{"compound": "Sc2PtSi6", "space_group": "Cmmm", "system": "elements: metals", "method": "r2SCAN meta-GGA", "energy cost of the most favourable interchange of two atoms of different species [eV]": 1.34}
{"compound": "Al2O3", "space_group": "P63/mmc", "experimental value": "Al2O3 (R-3c): bulk modulus = 255 GPa", "method": "r2SCAN meta-GGA", "bulk modulus K [GPa]": 235}
{"compound": "Ga7AgGd8O24", "space_group": "#2", "method": "HSE06 hybrid DFT", "computed E_g [eV]": 1.8}
{"compound": "Sb7Te (10-14) surface", "space_group": "#166", "method": "r²SCAN+rVV10", "surface formation energy [J m-2]": 0.3}
{"compound": "BiGeTe3", "space_group": "#36", "method": "optB86b-vdW", "crystal density [g cm⁻³]": 6.50, "decomposition energy (negative if stable) [meV/atom]": 13}
{"compound": "PbTaZr2LuC3", "space_group": "#187", "method": "r2SCAN meta-GGA", "bulk modulus K [GPa]": 159}
{"compound": "chalcopyrite copper aluminum disulfide", "space_group": "#122", "method": "HSE06 hybrid DFT", "magnetization M [μ_B/atom]": 0.0}
{"compound": "Bi2K6O (11-20) surface", "space_group": "#148", "method": "r2SCAN meta-GGA", "remark": "on (11−20), next to K and O", "r2SCAN energy of H2 fragments coadsorbed on neighboring sites [eV]": -1.31}
{"compound": "Al2Cd2Hf8N5", "space_group": "#160", "method": "r2SCAN meta-GGA", "crystal density [g cm⁻³]": 11.40, "decomposition energy (negative if stable) [meV/atom]": 26, "atomization energy per atom [eV atom⁻¹]": 6.20, "total density of states (TDOS) at E_F [per eV per atom]": 0.24}
{"compound": "Al3YLa12N6", "space_group": "#123", "method": "r2SCAN meta-GGA", "magnetization M [μ_B/atom]": 0.0}
{"compound": "Mo4Ti3Li3Si4N16", "space_group": "#10", "method": "r2SCAN meta-GGA", "atomic volume [Å3/atom]": 10}
{"compound": "chalcopyrite silver indium sulfide", "space_group": "#122", "method": "r²SCAN+rVV10", "modulus of rigidity [GPa]": 13, "Young modulus [GPa]": 38}